{"formula": "In6P2As3Sb", "sg": "P3m1", "case": "+3% biaxial strain in the (0001) plane, other dimensions held", "xc": "rev-vdW-DF2", "calculated bandgap energy [eV]": 0.00}
{"formula": "CdTiO2S", "sg": "P4/mmm", "xc": "r²SCAN+rVV10", "calculated bandgap energy [eV]": 0.00}
{"formula": "Co2Ni3Si10", "sg": "Immm", "case": "+3% uniaxial strain along [100]", "xc": "DFT (PBEsol)", "calculated bandgap energy [eV]": 0.00}
{"formula": "ordered In0.4Ga0.6P", "sg": "C2", "xc": "GFN1-xTB (tight binding)", "remark": "without LO-TO splitting", "maximum zone-center phonon frequency (no LO-TO splitting) [1/cm]": 354}
{"formula": "Li2O", "sg": "Pn-3m", "measured": "Li2O (antifluorite, Fm-3m): highest zone-centre phonon 520 cm⁻¹ (powder, Raman spectroscopy)", "xc": "PET-OMat-S (machine-learned potential)", "remark": "without LO-TO splitting", "maximum zone-center phonon frequency (no LO-TO splitting) [1/cm]": 722}
{"formula": "CoNiI4", "sg": "C2/m", "case": "+3% biaxial strain in the (100) plane, other dimensions held", "xc": "rev-vdW-DF2", "net spin moment [μB per atom]": 0.49}
{"formula": "TaTi2C3", "sg": "Immm", "case": "+2.25% shear strain between [001] and [100]", "xc": "DFT (PBE)", "average nearest-neighbor distance [Å]": 2.157, "min. Ti–1NN distance [Å]": 2.146, "longest Ti–neighbour distance in the first coordination sphere [Å]": 2.225}
{"formula": "Mo5CrN6", "sg": "C2/m", "case": "-2% biaxial strain in the (001) plane", "xc": "DFT-LDA", "calculated bandgap energy [eV]": 0.00}
{"formula": "InSb", "sg": "P6_3/mmc", "xc": "PET-OMat-S (machine-learned potential)", "ΔE relative to the WZ phase [meV atom⁻¹]": 163.7}
{"formula": "Na4Br3Cl", "sg": "Pm-3m", "case": "at 2 GPa", "xc": "DFT (PBEsol)", "average electron effective mass [m_e]": 0.32}
{"formula": "W6Ag", "sg": "Fmmm", "case": "-1.6% biaxial strain in the (100) plane", "xc": "EAM (force field)", "cell volume per atom [Å^3/atom]": 15.9}
{"formula": "ordered Al0.5Ga0.5N", "sg": "R-3m", "xc": "DFT (PBE)", "cell volume per atom [Å^3/atom]": 9.1}
{"formula": "PdPt2Te3", "sg": "Cmc21", "case": "+2% biaxial strain in the (001) plane", "xc": "r2SCAN meta-GGA", "DOS within ~0.4 eV of EF [states/eV per atom]": 0.554}
{"formula": "ScIrSi3", "sg": "I4mm", "xc": "DFT-LDA", "DOS within ~0.2 eV of EF [states/eV per atom]": 0.317}
{"formula": "Al3B3N5Sb", "sg": "Amm2", "xc": "rev-vdW-DF2", "ρ [g cm⁻³]": 3.354, "average nearest-neighbor distance [Å]": 1.640, "lattice parameter a [Å]": 6.410, "lattice parameter b [Å]": 2.755, "cell length c [Å]": 17.11, "average Sb-site bond length (first coordination sphere) [Å]": 2.098}
{"formula": "ordered Sn0.5Si0.5O2", "sg": "C2", "case": "+1.5% uniaxial strain along [010], other dimensions held", "xc": "DFT (PBE)", "average electron effective mass [m_e]": 0.64}